crystal	space group	case	functional	remark	result	experimental value
TaNbV₂Ni₁₂	Fmm2	-	DFT-PBEsol	-	ΔHf -0.30 eV atom⁻¹	-
kawazulite (Bi₂Te₂Se)	-	I on the Se site, 1 out of 7	MS1	doubtful: it includes the strain energy of another functional's geometry	energy of substitution 0.57 eV	-
Hf2TiInC	P2/m	Pb substituting for In, 1 in 6	DFT-HSE06	-	DOS within ~0.4 eV of EF 0.474 states/eV per atom	-
HfMn	Fd3̄m	Ti on the Hf site, 1 out of 12	DFT-r2SCAN	doubtful	near-EF spin polarization 1.20 %	-
NiCu₅	Amm2	-	vdW-DF2	-	computed Eg 0.00 eV	-
anatase TiO2	I41/amd	Lu substituting for Ti, 1 in 10	DD-PBE0	-	computed largest Eg near the Fermi energy 3.238 eV; computed E_LUMO − E_HOMO 0.000 eV	undoped TiO2 (I41/amd): optical gap 3.2 eV (the edge, not the first allowed direct transition, at room temperature, by optical absorption)
LaZnGa₃	-	(100)-oriented film, ≈9-Å-thick layer	AM05	doubtful	DOS within ~0.2 eV of EF 0.434 states/eV per atom	-
TiTa₅Al₂C₄	P3m1	Hf on the Ti site, 1 out of 4	r2SCAN-L	-	DOS within ~0.4 eV of EF 0.291 states/eV per atom	-